{"formula": "magnesium metagermanate", "sg": "P4mm", "case": "at 1.5 GPa", "xc": "PBE+D3(BJ)", "remark": "doubtful", "hole effective mass mh* harmonically averaged over directions [m0]": 1.171}
{"formula": "YCu2Er intermetallic", "sg": "Fm-3m", "case": "using the YCu2In cell parameters", "xc": "GGA-PBEsol", "elastic-constant Debye temperature TD [K]": 293.2}
{"formula": "MoSeTe", "case": "sheet, -1.2% biaxial strain in its plane", "xc": "MACE-MPA-0 (machine-learned potential)", "wavenumber of the lowest-lying optical phonon at the Brillouin zone centre (negative if imaginary) [cm^-1]": 130.5}
{"formula": "ordered Sc0.75Ga0.25N", "sg": "C2/c", "xc": "r²SCAN", "energy relative to the ordered Pmmm structure [meV atom⁻¹]": 1.675}
{"formula": "In3Ga2AlP6", "sg": "Cm", "xc": "r²SCAN", "me* [m0]": 0.14}
{"formula": "Al3Nb3N8 (aluminum niobium nitride)", "sg": "P-6", "xc": "LDA", "V/N [A^3/atom]": 13}
{"formula": "wurtzite gallium(III) arsenide", "case": "[0001] axis strained uniaxially by +3.6%", "xc": "B3LYP", "computed VBM–CBM gap [eV]": 1.2, "measured": "unstrained GaAs (F-43m): band gap 1.43 eV (bulk)"}
{"formula": "MgCoO3 (magnesium cobalt oxide)", "sg": "R-3", "xc": "r2SCAN+rVV10", "bulk modulus K [GPa]": 195}
{"formula": "KLaHfRuO6", "sg": "F-43m", "xc": "vdW-DF-cx", "total magnetic moment per atom [μB per atom]": 0.2}
{"formula": "FeIr2Ni intermetallic", "sg": "P4/mmm", "xc": "LAK", "total magnetic moment per atom [μB per atom]": 1.4}
{"formula": "Sr2CaMoO6", "sg": "I4/m", "xc": "LDA", "me* [m0]": 0.93}
{"formula": "InAlSb2", "sg": "P3m1", "xc": "PET-OMat-S (machine-learned potential)", "remark": "without LO-TO splitting", "maximum zone-center phonon frequency (no LO-TO splitting) [cm^-1]": 290}
{"formula": "A15 trivanadium silicide", "case": "+1% (111) biaxial strain", "xc": "PET-MAD-S 1.6 (machine-learned potential)", "remark": "without LO-TO splitting", "maximum zone-center phonon frequency (no LO-TO splitting) [cm^-1]": 358}
{"formula": "TaWMo2S8", "sg": "Imm2", "xc": "optB88-vdW", "remark": "doubtful: it includes the strain energy of another functional's geometry", "enthalpy of formation [eV/atom]": -1.1}
{"formula": "Be12V", "sg": "I4/mmm", "case": "-1% biaxial strain in the (001) plane", "xc": "GGA-PBEsol", "total magnetic moment per atom [μB per atom]": 0.0}
{"formula": "Pt2Mo-type VNi2", "sg": "Immm", "case": "at 4.5 GPa", "xc": "GGA-PBE", "lattice constant a [angstrom]": 2.515, "lattice parameter b [angstrom]": 3.543, "length of lattice vector c [angstrom]": 7.559, "mass per unit volume [g/cm^3]": 8.297, "mean NN distance [angstrom]": 2.505, "distance from nickel to the closest atom in its first coordination shell [angstrom]": 2.503, "measured": "VNi2 (Immm): a = 2.559, b = 3.549, c = 7.641 Å (diffraction, on the paper's own axes)"}